Simulation summary

TaMo₃Te₈ (P-6m2, No. 187) by rev-vdW-DF2 -> density ρ 8.010 g/cm3, mean distance to the closest neighbouring atom 2.750 angstrom, unit-cell edge length a 3.570 angstrom, c-axis length 27.98 angstrom, ⟨dNN⟩ (Ta site, 6-fold coordination) 2.786 angstrom
cubic BaTiO₃ by MACE-MPA-0 (machine-learned potential) -> bulk modulus B0 172 GPa [experimental value: bulk modulus = 200 GPa (cubic perovskite)]
hcp Co (P63/mmc) by r2SCAN -> electronic DOS in a window of about ±0.2 eV centered on the Fermi energy 0.723 states/eV per atom, spin polarization near the Fermi level -68.57 %, maximum atom-resolved spin moment 1.893 Bohr magnetons [experimental value: ordered moment = 1.71 μB (powder, for Co)]
InGaAl₂N₄ (P-42m, No. 111), +0.5% biaxial strain in the (001) plane by PET-OMAD-S (machine-learned potential) -> energy difference ΔE with respect to the unstrained lattice 0.401 meV atom⁻¹, ⟨σ∥⟩ (tension positive) 1.060 GPa